Calculated properties

| Formula | Space group | System | Method | Remark | Volume [Å³ per atom] | measured |
|---|---|---|---|---|---|---|
| tetragonal magnesium fluoride | - | - | DFT-r2SCAN | - | 10.8 | volume = 10.87 Å³/atom (diffraction) |
| Zr6CrSb2 | P-62m | -0.5% uniaxial strain along [1-100] | DFT-HSE06 | - | 21.3 | - |
| ZnCuHf2O6 | R3 | - | DFT-r2SCAN | doubtful | 11.4 | - |
| Mg4ZnCdS6 | C2 | - | DFT-HSE06 | - | 17.8 | - |
| MgVRh4Ga2 | P4/mmm | - | BEEF-vdW | - | 14.3 | - |
| LiFeSn2O6 | R3 | spin-parallel state | DFT-r2SCAN | - | 11.1 | - |
| TaMo4Se10 | P1 | at a pressure of 3 GPa | rev-vdW-DF2 | - | 19.5 | - |
| MgY2HfO6 | R-3 | - | DFT-r2SCAN | - | 12.4 | - |
| MnFe2PtCo2 | P4mm | - | DFT-r2SCAN | doubtful: it relaxed to a cell whose proportions differ from the given one's by over 8% | 12.6 | - |
| RuNiCu | Imm2 | at 7.5 GPa | DFT (LDA) | - | 11.2 | - |
| Ag4SnSiS6 | Cm | - | DFT-r2SCAN | - | 22.8 | - |
| Fe4CoNi3 | P4mm | +1% biaxial strain in the (100) plane | MACE-MPA-0 (machine-learned potential) | - | 11.7 | - |